DFT results

Within r2SCAN+rVV10, tantalum dioxybromide (space group Cmcm) is found to have a shear modulus of 43 GPa and a Young's modulus of 105 GPa.
As2Mg2Sr (space group P-3m1) was studied in r²SCAN, where its formation energy equals -1.16 eV per atom.
iron(II) chromate (space group Cmmm) was studied in r2SCAN+U, where its largest atomic moment equals 3.84 μB, its magnetisation equals 0.00 T, its size of the spin polarisation at Fermi level equals 0.0 % and its lead of parallel spins over the best other order equals -33.1 meV per magnetic atom.
Within r2SCAN+U+rVV10, AsBrMn2 (space group R-3m) is found to have a net magnetic moment of 0.00 μB per atom.
sodium hexabromoplatinate (space group P-31m) was studied in r²SCAN, where its volume equals 28.3 Å³ per atom.
Within r2SCAN+U+rVV10, manganese dibromide (space group Pnnm) is found to have a computed least direct gap of 3.50 eV. In experiments on MnBr2 (P-3m1), the band gap is 4.4 eV (film, 1 layer, 1.7 K, scanning tunnelling spectroscopy).
Within HSE06, IK2LaO6 (space group P-31c) is found to have a computed band gap of 3.97 eV.
Within r²SCAN, Cs2FeH6Mn (space group I4/mmm) is found to have a largest atomic moment of 3.79 μB and a magnetisation of 0.00 T.
CuPt-ordered In0.5Ga0.5P was studied in r²SCAN, where its formation energy equals -0.41 eV per atom.
Within r²SCAN, thiospinel NiRh2S4 is found to have a largest atomic moment of 0.54 μB, a magnetisation of 0.00 T, a size of the spin polarisation at Fermi level of 0.0 % and a lead of parallel spins over the best other order of -5 meV per magnetic atom.
Within r2SCAN+D4, arsenic(III) iodide (space group Fdd2) is found to have a density of 4.78 g/cm³ and an energy above competing phases of 5 meV/atom. Measurements on AsI3 (hexagonal, R-3) find a density of 4.73 g/cm³ (298 K).
Within r²SCAN, MnSbTi (space group F-43m) is found to have a net magnetic moment of 0.59 μB per atom.
Within PBEsol+DMFT at 600 K with a fixed double counting, Co4Cu3NaO12 (space group Im-3) (double counting: fixed, kelvin: 600) is found to have a magnetic ions' share of the states at the poorer edge of the gap by DMFT, taken as 0 if there is no gap or a wide band sets it of 0.0 %.
C3RuTa4 (space group R-3m) was studied in r²SCAN, where its density equals 14.34 g/cm³, its energy above competing phases equals 70 meV/atom, its cohesive energy equals 8.20 eV/atom and its states at Fermi level equals 0.46 per eV per atom.
H2LiV (space group C2/m) was studied in r²SCAN, where its volume equals 7.7 Å³ per atom.
Al8Cu9Y2 (space group R-3m) was studied in PBE, where its net magnetic moment equals 0.00 μB per atom.
B6Fe4O13 (space group P1) was studied in r2SCAN+U, where its bulk modulus equals 83 GPa.
Within r2SCAN+rVV10, Bi4Pt5Te2 (space group P-3m1) is found to have a volume of 23.3 Å³ per atom.
Within r²SCAN, Cd2B2O5 (space group C2) is found to have a net magnetic moment of 0.00 μB per atom.
Within PBE, CeNi2Al5 (space group Immm) is found to have a density of 4.86 g/cm³, an energy above competing phases of -8 meV/atom, a cohesive energy of 4.45 eV/atom and a states at Fermi level of 0.75 per eV per atom.
Within r2SCAN+rVV10, BiCdIO2 (space group Cc) is found to have a formation energy of -1.18 eV per atom.
CuCoO2(OH)2 (space group Pmc21) was studied in r2SCAN+rVV10, where its shear modulus equals 87 GPa and its Young's modulus equals 217 GPa.
PRe (space group P213) was studied in r²SCAN, where its shear modulus equals 67 GPa and its Young's modulus equals 180 GPa.
Within HSE06, lithium aluminum nitride (space group Ibam) is found to have a computed band gap of 4.13 eV. Experiment gives Li3AlN2 (cubic, Ia-3) a band gap of 4.4 eV.
LaCo3B2 (space group P6/mmm) was studied in r²SCAN, where its computed band gap equals 0.00 eV.
Within r²SCAN, Hg2O6WZn (space group R-3) is found to have a net magnetic moment of 0.00 μB per atom.
Within r²SCAN, O4Sc2Zn (space group Fd-3m) is found to have a net magnetic moment of 0.00 μB per atom.
MnNiBe2 (space group P4/mmm) was studied in r2SCAN+rVV10, where its lead of parallel spins over the best other order equals -32 meV per magnetic atom.
Within r2SCAN+U, F6KMnSc (space group P4/nmm) is found to have a density of 2.99 g/cm³ and an energy above competing phases of 3 meV/atom.
Within r²SCAN, BRuW (space group Cmcm) is found to have a volume of 11.7 Å³ per atom.
KSb2 (space group C2/m) was studied in HSE06, where its computed band gap equals 0.68 eV.
Within r2SCAN+U, Ba4Co2O11Sc2 (space group Cm) is found to have a volume of 15.2 Å³ per atom.